formula  space group  system  method  remark  result  experimental value
orthorhombic NiCoB₂  Amm2, no. 38  -  r²SCAN  -  net magnetic moment 0.00 μB/atom  -
orthorhombic PbAc₂Se  Cmcm, no. 63  -  linear response in r²SCAN  -  electron-phonon coupling λ in r2SCAN 0.66  -
orthorhombic Cu₂Ge₃As₂Te₂  Cmc2₁, no. 36  -  r²SCAN+rVV10  -  shear modulus 33 GPa; Young's modulus 86 GPa  -
orthorhombic MoTa  Imma, no. 74  spin-orbit: if heavy  the Boltzmann equation for a metal (on r²SCAN's electron-phonon coupling, with PBEsol's spin-orbit correction)  -  phonon-limited resistivity at 300 K 7.54 μΩ cm; phonon-limited resistivity at 300 K along the best direction in r2SCAN, with any correction for spin-orbit coupling 6.08 μΩ cm; ratio of the highest to the lowest resistivity by direction in r2SCAN, with any correction for spin-orbit coupling 1.91; mean free path of electrons at 300 K in r2SCAN, with any correction for spin-orbit coupling 13.4 nm; Drude lifetime of the electrons at 300 K in r2SCAN, with any correction for spin-orbit coupling 16.4 fs; resistivity at 300 K of a square wire 8 nm wide in r2SCAN, with any correction for spin-orbit coupling 15.6 μΩ cm  -
rhombohedral Ni₃GeO₆  R-3, no. 148  -  r²SCAN+U  -  theoretical least direct gap 1.20 eV  -
orthorhombic Be₃CdSe₄  Pmn2₁, no. 31  -  r²SCAN  -  electronic permittivity by r2SCAN 5.87  -
Li4B3C5  P-6m2  -  r²SCAN  -  density 2.26 g/cm³; energy above competing phases 23 meV/atom; cohesive energy 5.57 eV/atom; states at Fermi level 0.05 per eV per atom  -
Ca2AuO3  C2/m  -  HSE  -  theoretical band gap 2.26 eV  -
tetragonal MoV₅Ge₂  P-4m2, no. 115  -  r²SCAN  -  density 7.59 g/cm³; energy above competing phases -3 meV/atom; cohesive energy 4.96 eV/atom; states at Fermi level 1.12 per eV per atom  -
tetragonal MgLa₂O₄  P4₂/ncm, no. 138  -  HSE  -  theoretical band gap 4.64 eV  -
ZnGeN2  I-42d  -  r²SCAN  -  theoretical least direct gap 2.04 eV  ZnGeN2 (Pna21): band gap 3.2 eV (powder, diffuse reflectance at room temperature)
Cs4Cu2HgO4  C2/m  -  r²SCAN+U  -  formation energy -1.13 eV/atom  -
monoclinic AuS  P2₁/c, no. 14  temperature: 600, bands: hse06, carriers: holes, doping: 19  strained cells' levels (r²SCAN, without spin-orbit coupling)  -  holes' deformation potential 2.1 eV  -
cubic CdMg₃Po₄  P-43m, no. 215  temperature: 300  Boltzmann equation in PET-MAD, on a structure that the potential relaxed and DFT didn't  -  mean lattice thermal conductivity at 300 K by the Boltzmann equation in a learned potential 6.32 W/(m K); lattice thermal conductivity in its best direction at 300 K by the Boltzmann equation in a learned potential 6.32 W/(m K); lattice thermal conductivity in its worst direction at 300 K by the Boltzmann equation in a learned potential 6.32 W/(m K); ratio of the best direction's lattice thermal conductivity to the worst's at 300 K by the Boltzmann equation in a learned potential 1.00; mean lattice thermal conductivity with one isotope of each element at 300 K by the Boltzmann equation in a learned potential 6.34 W/(m K); mean width of the phonons, as a share of their frequency, at 300 K by the Boltzmann equation in a learned potential 1.39 %  -
tetragonal GaZnHgCuTe₄  I-4, no. 82  temperature: 600, bands: hse06, carriers: holes, doping: 19  AMSET without the carriers' screening of phonons (r²SCAN's bands fitted to HSE06's, with spin-orbit coupling)  -  mobility of holes at 600 K by AMSET 42 cm²/(V s); mobility of holes at 600 K by AMSET along the second-best axis 40 cm²/(V s); share of polar phonons in the pure crystal's scattering of holes at 600 K 94 %; rate at which polar phonons scatter holes in the pure crystal at 600 K 79.4 per ps; mobility with 10¹⁹ holes per cm³ at 600 K by AMSET 36 cm²/(V s); conductivity with 10¹⁹ holes per cm³ at 600 K by AMSET 58 S/cm  -
Y3BiTe2  Immm  -  r²SCAN+rVV10  -  density 6.80 g/cm³; energy above competing phases 14 meV/atom; cohesive energy 4.84 eV/atom; states at Fermi level 0.48 per eV per atom  -
orthorhombic Ga₂SbAs(100) slab  Pmn2₁, no. 31  -  r²SCAN+rVV10  -  surface energy 0.62 J/m2  -
monoclinic ZrHf₃O  Cm, no. 8  -  r²SCAN  -  density 11.49 g/cm³; energy above competing phases 59 meV/atom; cohesive energy 6.67 eV/atom; states at Fermi level 0.53 per eV per atom  -
ReSiB3As4  P3m1  -  r²SCAN  -  net magnetic moment 0.00 μB/atom  -
monoclinic TiZrO₄  P2/c, no. 13  -  r²SCAN  -  shear modulus 87 GPa; Young's modulus 229 GPa  TiZrO4 (alloy, Pbcn): Young's modulus 161 GPa (impulse excitation on ceramics of several porosities)
orthorhombic OsCoRe₃  Amm2, no. 38  -  r²SCAN  -  volume 13.7 Å³/atom  -
orthorhombic ZnMg₂N₂  Ibca, no. 73  -  HSE  -  theoretical least direct gap 2.06 eV  -
MgPo  R-3m  (01-15) surface  r²SCAN+rVV10  -  ionization energy 4.81 eV  -
triclinic Li₂TeO₃  P-1, no. 2  -  r²SCAN+D4  -  density 3.94 g/cm³; energy above competing phases -32 meV/atom  -
CrRu5B12  P-62m  spin-orbit: if heavy  r²SCAN  -  logarithmic mean energy of the phonons that couple 34.7 meV; product of λ and the phonons' mean square energy in r2SCAN, with any correction for spin-orbit coupling 431 meV²  -
orthorhombic SnBi₂S₄  Pnma, no. 62  wavelength: 193  HSE06 with independent particles  -  absorption coefficient at 193 nm on HSE06's bands 144.59 per μm; electronic permittivity by independent particles on HSE06's bands 10.64  -
Ag6PbSnGe6Si2P12  Cm  -  r²SCAN  -  net magnetic moment 0.00 μB/atom  -
rhombohedral Ga₁₂NiO₁₉  R-3, no. 148  temperature: 300  GGA-PBEsol  without scattering by spins  lattice thermal conductivity in its best direction at 300 K by the Boltzmann equation in PBEsol 7.43 W/(m K); mean lattice thermal conductivity with one isotope of each element at 300 K by the Boltzmann equation in PBEsol 6.79 W/(m K); lattice thermal conductivity along a at 300 K by the Boltzmann equation in PBEsol 6.43 W/(m K); lattice thermal conductivity along b at 300 K by the Boltzmann equation in PBEsol 6.43 W/(m K); lattice thermal conductivity along c at 300 K by the Boltzmann equation in PBEsol 7.43 W/(m K)  -
cubic Y₃CaTe₄  Pm-3m, no. 221  -  r²SCAN+rVV10  -  density 5.76 g/cm³; energy above competing phases 38 meV/atom; cohesive energy 4.77 eV/atom; states at Fermi level 0.49 per eV per atom  -
Tm3O4F  C2/m  -  r²SCAN  -  density 9.62 g/cm³; energy above competing phases 52 meV/atom  -
cubic Pd₂₀Pm₃As₆  Fm-3m, no. 225  -  a learned potential, quasi-harmonic to first order, on a structure that the potential relaxed and DFT didn't  -  mean linear thermal expansion at 300 K by a learned potential 12.9 10⁻⁶/K; mean linear thermal expansion from 300 to 1000 K by a learned potential 13.2 10⁻⁶/K; mean Grüneisen parameter at 300 K by a learned potential 2.49; thermal pressure coefficient at 300 K by a learned potential 5.99 MPa/K; thermal expansion along a at 300 K by a learned potential 12.9 10⁻⁶/K; thermal expansion along b at 300 K by a learned potential 12.9 10⁻⁶/K  -
tetragonal Bi₂PoO₂  I4/mmm, no. 139  -  r²SCAN  -  density 10.37 g/cm³; energy above competing phases 35 meV/atom; cohesive energy 3.36 eV/atom; states at Fermi level 0.07 per eV per atom  -